* Cu2CdGeTe4 [I-42m], +3% shear deformation between [110] and [001]: N12 strain energy per atom 2.203 meV per atom, stress in shear 0.852 GPa
* HfZrN2O [I4mm]: DFT-PBEsol bulk elastic modulus 161 GPa
* ZrNi2Sb [P63/mmc]: PET-OMat-S (machine-learned potential) E_f -0.57 eV atom⁻¹
* GaS [R-3m], ε_[11-20] = +1.2%, uniaxial: PET-OMAD-S+D3(BJ) (machine-learned potential) strain energy per atom 0.921 meV per atom, longitudinal stress in uniaxial tension (+) or compression (−) 1.211 GPa
* Hf4Ag3PdCu4 [Cmmm]: DFT-PBEsol bulk elastic modulus 149 GPa
* Y2Pd2In [P4/mbm]: DFT-r2SCAN electronic density of states near the Fermi level (within about 0.2 eV) 0.474 states/eV per atom
* RuPtCoAl3 [P4mm], +1.5% (001) biaxial strain: DFT-r2SCAN net magnetic moment μ 0.08 μB per atom
* VCrMnGe [F-43m]: DFT-r2SCAN (remark: doubtful) θD from elastic constants 500.0 K
* UB12 [Fm-3m]: DFT-PBEsol E_f -0.27 eV atom⁻¹ [expt.: formation enthalpy = -103.5 kcal/mol (298 K)]
* AgAlS2 [Pna21], +1.5% uniaxial strain along [001]: DFT-HSE06 average electron effective mass 0.24 m_e
* Al5Ga2P6As [R3m], under 3 GPa: DFT-PBEsol average electron effective mass 0.32 m_e
* CBrAs [R3m], -1.5% equibiaxial strain in (0001), other strain components zero: r²SCAN+D3(BJ) harmonic average of the effective mass of holes over crystal directions 1.015 m_e, strain energy per atom 0.724 meV per atom, mean in-plane stress σ∥ (positive = tensile) -0.272 GPa
* LiAlO2 [I-42d]: N12 volume 9.9 A^3/atom [expt.: LiAlO2 (P41212): volume = 10.43 Å³/atom (345 K, diffraction)]
* orthorhombic-I ZrO2 [Pbca], +1.6% equibiaxial strain in (001), other strain components zero: DFT-r2SCAN average electron effective mass 1.42 m_e
* Ta3WS6 [R3], under uniaxial strain of +2.4% in the [11-20] direction, other dimensions fixed: MS-PBEl electronic density of states near the Fermi level (within about 0.2 eV) 0.536 states/eV per atom
* Ti2HfS4Se2 [Cm], under 4 GPa: rev-vdW-DF2 electronic density of states near the Fermi level (within about 0.2 eV) 0.209 states/eV per atom